V2O5 [Fdd2] was studied in r2SCAN+rVV10, where its average volume per atom equals 16.0 Å^3/atom. Experimentally, V2O5 (Pmmn) has a volume of 12.80 Å³/atom (292 K, diffraction).

Cu4AuPO4 [I4/m, no. 87] was studied in r2SCAN+rVV10, where its ΔHf equals -0.71 eV atom⁻¹.

Within DFT-PBEsol, L21 Pd2TiSn (331) is found to have a workfunction of 4.56 eV.

Within r2SCAN+rVV10, AgBi2SbO6 [P21/m, no. 11] is found to have a density of 8.51 g/cm³, a formation energy with respect to competing phases of 33 meV atom⁻¹ and an atomization energy per atom of 4.10 eV atom⁻¹.

Within r2SCAN+rVV10, Ba5Bi3 [P63/mcm, no. 193] is found to have a ΔHf of -1.16 eV atom⁻¹.

Ti2MnIr [Fm-3m, no. 225] was studied in DFT (r2SCAN), where its shear modulus of elasticity equals 114 GPa and its elastic modulus (E) equals 293 GPa.

Bi2FePdO6 [P-1, no. 2] was studied in r2SCAN+U+rVV10, where its average volume per atom equals 14.6 Å^3/atom.

Within DFT (r2SCAN), Ba4Zn3Fe2Ge3O16 [P21, no. 4] is found to have a maximum on-site magnetic moment of 3.50 μ_B, a saturation magnetisation μ_0M_s of 0.00 T and an E(lowest non-FM order) − E(FM) of -356 meV per magnetic atom.

SnCF8 [P-421m, no. 113] was studied in r2SCAN+rVV10, where its ΔHf equals -2.35 eV atom⁻¹.

ScZn2 [P63/mmc, no. 194] was studied in DFT (r2SCAN), where its density equals 5.89 g/cm³, its formation energy with respect to competing phases equals 18 meV atom⁻¹, its atomization energy per atom equals 2.71 eV atom⁻¹ and its density of states at the Fermi level equals 0.75 per eV per atom.

RuPd3P5 [P21/c] was studied in r2SCAN+rVV10, where its density equals 6.82 g/cm³, its formation energy with respect to competing phases equals 68 meV atom⁻¹, its atomization energy per atom equals 4.70 eV atom⁻¹ and its density of states at the Fermi level equals 0.18 per eV per atom.

Y2SnSe4 [Pmm2, no. 25] was studied in hybrid DFT (HSE06), where its calculated Eg (direct) equals 1.49 eV and its calculated Eg (with SOC) equals 1.11 eV.

Cs3Al2H9 [P63/mmc, no. 194] was studied in r2SCANh, where its calculated electronic band gap equals 4.42 eV.

CuIrO3 [P2/m, no. 10] was studied in DFT (r2SCAN), where its ΔHf equals -0.83 eV atom⁻¹.

Within r2SCAN+U+rVV10, Fe7O8(OH)4 [Cm, no. 8] is found to have a ΔHf of -1.43 eV atom⁻¹.

Within r2SCAN+rVV10, ZnAu3GaSe4 [P2/m, no. 10] is found to have an average volume per atom of 23.9 Å^3/atom.